{"formula": "PdNi₃Si₄", "sg": "Pm", "xc": "GFN1-xTB (tight binding)", "remark": "doubtful: it relaxed to a cell whose proportions differ from the given one's by over 8%", "lowest optical phonon at the zone centre (negative if imaginary) [cm⁻¹]": 69.65}
{"formula": "calcium carbide", "sg": "R3̄m", "xc": "GGA-PBEsol", "calculated smallest direct gap [eV]": 3.796}
{"formula": "ordered In₀.₂₅Ga₀.₇₅Se₀.₇₅S₀.₂₅", "sg": "P3m1", "case": "biaxial ε∥ = +1%, (0001) plane", "xc": "PET-OMat-S+D3(BJ) (machine-learned potential)", "volume [Å³ per atom]": 25.2}
{"formula": "chalcopyrite silver gallium selenide", "sg": "I4̄2d", "xc": "GGA-PBEsol", "lowest optical phonon at the zone centre (negative if imaginary) [cm⁻¹]": 24.76}
{"formula": "ordered Cd₀.₅Zn₀.₅O", "sg": "P3m1", "case": "+1.5% biaxial (0001) strain at constant perpendicular cell length", "xc": "GGA-PBE", "lowest optical phonon at the zone centre (negative if imaginary) [cm⁻¹]": 72.00}
{"formula": "VW2MoSi8", "sg": "Cmmm", "xc": "GGA-PBEsol", "volume [Å³ per atom]": 13.2}
{"formula": "Co3SSe2", "sg": "P4/nmm", "xc": "rev-vdW-DF2", "formation energy [eV per atom]": -0.35}
{"formula": "CsPbBrCl2", "sg": "P4/mmm", "case": "+1.5% uniaxial strain along [001]", "xc": "PET-MAD-S 1.6 (machine-learned potential)", "energy relative to the unstrained cell [meV/atom]": 1.211, "uniaxial stress, positive in tension [GPa]": 0.672}
{"formula": "InGaScAlSe₆", "sg": "R3", "xc": "GGA-PBE", "remark": "doubtful: it includes the strain energy of another functional's geometry", "formation energy [eV per atom]": -0.80}
{"formula": "GaAl2N3", "sg": "C222", "case": "+2% biaxial strain in the (100) plane", "xc": "PBE0@PBE", "calculated band gap [eV]": 4.96, "expt.": "GaAl2N3 (alloy, P63mc): band gap = 4.87 eV (film, optical transmittance and reflectance)"}
{"formula": "rock-salt lutetium monoselenide", "xc": "GGA-PBEsol", "bulk modulus [GPa]": 94}
{"formula": "BaSrHfPbO6", "sg": "Pmmm", "case": "on the lattice of BaSrHfTiO6", "xc": "GGA-PBE", "lowest optical phonon at the zone centre (negative if imaginary) [cm⁻¹]": -175.2, "mean electronic relative permittivity": 4.722, "long-wavelength refractive index (mean over directions)": 2.173}
{"formula": "TaVSe₅", "sg": "Pm", "xc": "PET-MAD-S 1.6 (machine-learned potential)", "lowest optical phonon at the zone centre (negative if imaginary) [cm⁻¹]": 21.59}
{"formula": "CdMnSSe", "sg": "R3m", "xc": "SevenNet-0 (machine-learned potential)", "formation energy [eV per atom]": -0.45}
{"formula": "ZnIn", "sg": "P6̄m2", "xc": "LDA", "density of states within about 0.2 eV of the Fermi level [states/eV per atom]": 0.379, "mean Fermi velocity [10⁵ m/s]": 13.40}
{"formula": "HfZr2SiO8", "sg": "Pmm2", "xc": "CHGNet 0.3.0 (machine-learned potential)", "remark": "without LO-TO splitting", "highest zone-center phonon [cm⁻¹]": 705}
{"formula": "SnGe2SiO8", "sg": "Pmmm", "case": "-1% uniaxial strain along [010]", "xc": "MACE-MPA-0+D3(BJ) (machine-learned potential)", "volume [Å³ per atom]": 9.8}
{"formula": "cuprite cuprous oxide", "xc": "rigid-ion Morse (force field)", "volume [Å³ per atom]": 13.0, "expt.": "volume = 12.96 Å³/atom (diffraction)"}
{"formula": "Au₂PbPSb", "sg": "Amm2", "case": "constrained to the Au₂GePSb lattice", "xc": "GGA-PBEsol", "density of states within about 0.2 eV of the Fermi level [states/eV per atom]": 0.274}
{"formula": "ordered Sn₀.₅Si₁.₅GeC", "sg": "Cmm2", "xc": "SCAN", "density of states within about 0.2 eV of the Fermi level [states/eV per atom]": 0.195}
{"formula": "TaHfSi", "sg": "P3₂12", "xc": "GGA-PBEsol", "volume [Å³ per atom]": 17.3}
{"formula": "WMo₂VSO₇", "sg": "Cm", "xc": "PBE+D3(BJ)", "remark": "doubtful", "density of states within about 0.4 eV of the Fermi level [states/eV per atom]": 0.199}
{"formula": "Sr2ZrHfO6", "sg": "Pmm2", "xc": "SevenNet-l3i5 (machine-learned potential)", "formation energy [eV per atom]": -3.28}
{"formula": "BaZrTe3", "sg": "Pnma", "xc": "HSE06", "calculated smallest direct gap [eV]": 0.364}
{"formula": "Fe₂CoMn", "sg": "P4/mmm", "xc": "PET-OMat-S (machine-learned potential)", "elastic constant C44 [GPa]": 118.0}
{"formula": "MnFePt₆", "sg": "P4/mmm", "xc": "r2SCAN+rVV10", "density of states within about 0.2 eV of the Fermi level [states/eV per atom]": 0.629, "spin polarisation near the Fermi level [%]": 6.83, "largest spin moment on one atom [μB]": 4.083}
{"formula": "Pb₂Si₆CGe₇", "sg": "P3m1", "xc": "PET-OMat-S (machine-learned potential)", "volume [Å³ per atom]": 22.7}
{"formula": "CoZnO₂", "sg": "R3̄m", "case": "starting from the C2/m structure", "xc": "GGA-PBEsol", "remark": "doubtful", "spin polarisation near the Fermi level [%]": -99.73}
{"formula": "CdI2", "case": "sheet, +2% biaxial strain in its plane", "xc": "vdW-DF2", "calculated band gap [eV]": 2.23}
{"formula": "HfSnO4", "sg": "I41/a", "case": "at 8 GPa", "xc": "HSE06@PBE", "calculated smallest direct gap [eV]": 5.148}
{"formula": "Si₂GeO₆", "sg": "C2", "case": "+1.6% biaxial (010) strain at constant perpendicular cell length", "xc": "HSE06@PBE", "calculated smallest direct gap [eV]": 6.568}
{"formula": "Ga₃NPAs", "sg": "P3m1", "xc": "GGA-PBE", "volume [Å³ per atom]": 18.7}